Computed values

| Compound | Space group | Case | Functional | Remark | Calculated energy band gap [eV] | experiment |
|---|---|---|---|---|---|---|
| YZn2AlSe5 | R3m | - | HSE | - | 1.11 | - |
| ZnNbN | P3m1 | - | r²SCAN | - | 0.00 | - |
| ZnGa2SnN4 | Pc | - | HSE | - | 2.14 | - |
| Ag3VO4 (silver orthovanadate) | C2 | - | r²SCAN | - | 1.14 | - |
| LiNd2OsO6 | P21/c | - | HSE | 4f levels left out | 2.42 | - |
| Re4Tc4OsGe | Amm2 | - | r²SCAN | - | 0.00 | - |
| RbSc3In3(NO2)F20 | Pm | - | HSE | - | 5.07 | - |
| PtAlNbO6 | Pbcn | - | r²SCAN | - | 1.50 | - |
| KP3I4 | P-1 | - | HSE | - | 2.37 | - |
| YRhZnSi | I41/amd | - | r²SCAN | - | 0.00 | - |
| zinc silicate phase II | - | - | evGW0 | - | 6.08 | Zn2SiO4 (willemite, R-3): band gap 5.4 eV |
| BiPO4 (bismuth(III) phosphate) | Cmcm | - | HSE | - | 3.41 | BiPO4 (P21/c): band gap 3.87 eV (powder, diffuse reflectance) |
| Al7Si4 | P-3 | nonmagnetic calculation | r²SCAN | - | 0.00 | - |
| V4MnNiIrSn | P-3m1 | - | r²SCAN | - | 0.00 | - |
| Sc2MoO5 | P21/c | - | HSE | - | 0.29 | - |
| CoMnO3(OH) | Pmn21 | - | HSE | - | 2.74 | - |
| PtSn3O5 | Cm | - | r²SCAN+rVV10 | - | 0.00 | - |
| TlMg2OsO6 | C2 | - | HSE | - | 2.18 | - |
| Ga2(CN2)3 | R-3c | - | r²SCAN+rVV10 | - | 2.28 | - |
| Hf2MoO7 | Cc | - | r²SCAN+rVV10 | - | 2.30 | - |
| NiGeWO6 | P321 | - | r²SCAN+U | - | 2.33 | - |
| Ta2Se5 | C2/m | - | r²SCAN+rVV10 | - | 0.00 | - |
| Li6MgF8 | Fm-3m | - | HSE | - | 10.96 | - |
| β-tin monoselenide | Cmcm | - | HSE | - | 0.48 | SnSe (orthorhombic GeS type, Pnma): band gap 0.9 eV |